First-principles data

When Mg₇Pt₉ (#123) is calculated with DFT (r2SCAN), the total magnetic moment per atom is 0.00 μB/atom.

When CdZnP4 (C2221) is calculated with r2SCAN+rVV10, the density ρ is 3.94 g/cm3, the signed distance to the hull of all other phases (positive above) is 11 meV per atom and the cohesive energy is 3.10 eV atom⁻¹.

We ran r2SCAN+U+rVV10 on Cr₁₂Ge₆O₂₇Cl₄F₂ (#5) and found that its shear modulus of elasticity is 24 GPa and its Young's modulus is 58 GPa.

When Ba₂Sr₂HfZr₃O₁₂ (#14) is calculated with DFT (r2SCAN), the shear modulus of elasticity is 92 GPa and the Young's modulus is 231 GPa.

We ran r2SCAN+U on dilithium cuprate (Li₂CuO₂) (#71) and found that its formation energy is -1.61 eV atom⁻¹. In experiments on Li2CuO2 (Immm), the formation enthalpy is -778.2 kJ/mol (powder, 298 K, oxide melt drop solution calorimetry).

When Ca₂GeS₃ (#164) is calculated with r2SCAN+rVV10, the mean atomic volume is 22.0 Å^3/atom.

When the (100) facet of indium(II) oxide (InO) (#139) is calculated with DFT (r2SCAN), the E_surf is 0.77 J/m².

We ran r2SCAN+U on the (112) surface of Ca5Mn2O8 (Immm) and found that its E_surf is 1.16 J/m².

When beryllium tungstate (BeWO₄) (#216) is calculated with hybrid DFT (HSE06), the total magnetic moment per atom is 0.00 μB/atom.

When BTe (#166) is calculated with hybrid DFT (HSE06), the calculated electronic band gap is 1.91 eV.

We ran hybrid DFT (HSE06) on SrLaO₂(O₂) (#8) and found that its calculated min. direct gap is 2.08 eV and its calculated band gap including spin-orbit coupling is 1.76 eV.

When the (11-23) surface of low-temperature phase MnBi (P63/mmc) is calculated with DFT (r2SCAN), the E_surf is 0.65 J/m².

When Sr₂BN₂F (#62) is calculated with hybrid DFT (HSE06), the calculated electronic band gap is 3.64 eV.

We ran hybrid DFT (HSE06) on BaSr2Mg2Cu2As2P2 (P-3) and found that its total magnetic moment per atom is 0.00 μB/atom.

When O vacancy in La2Sn2O7 (Fd-3m) is calculated with the study of a defect in HSE06 (with r2SCAN's lattice and size correction), the EC − ED (HSE06) is 1.53 eV and the energy distance from the anion vacancy's deepest charge transition level to the closer band edge with the HSE06 hybrid functional is 1.53 eV.

We ran HSE06+D3 on Bi2SnBr2 (R-3m) and found that its density ρ is 6.88 g/cm3 and its signed distance to the hull of all other phases (positive above) is 99 meV per atom.

When IrSbP (#198) is calculated with r2SCAN+rVV10, the density ρ is 10.39 g/cm3, the signed distance to the hull of all other phases (positive above) is 218 meV per atom, the cohesive energy is 5.04 eV atom⁻¹ and the Fermi-level density of states is 0.49 per eV per atom.

When Ti₄Ta₂Sn₃C₄(0001) surface (#187) (slab: large) is calculated with DFT (r2SCAN), the CO adsorption energy using the regularized-restored SCAN (r²SCAN) functional is -0.04 eV.

When TiNb₃O₄ (#223) is calculated with DFT (r2SCAN), the density ρ is 6.67 g/cm3, the signed distance to the hull of all other phases (positive above) is 6 meV per atom, the cohesive energy is 6.79 eV atom⁻¹ and the Fermi-level density of states is 0.30 per eV per atom.

We ran DFT (r2SCAN) on Ba5Sr2O5(O2)2 (P-1) and found that its formation energy is -2.54 eV atom⁻¹.

When interstitial H in hafnon (hafnium(IV) silicate) is calculated with derived from HSE06, and from the study of a defect (r2SCAN, against HSE06's band edges), the energy of formation of singly positively charged hydrogen with the Fermi energy at the hydrogen donor level is 2.78 eV.

We ran DFT (r2SCAN) on MnCoB₂(010) surface (#2) and found that its E_surf is 2.13 J/m².

We ran DFT (r2SCAN) on Pr₂O₂(CN₂) (#164) and found that its density ρ is 5.19 g/cm3 and its signed distance to the hull of all other phases (positive above) is -66 meV per atom.

When delta-Pd₂Al₃(01-11) surface (#164) (slab: large) is calculated with RPBE, the CO adsorption energy (RPBE) is -0.52 eV.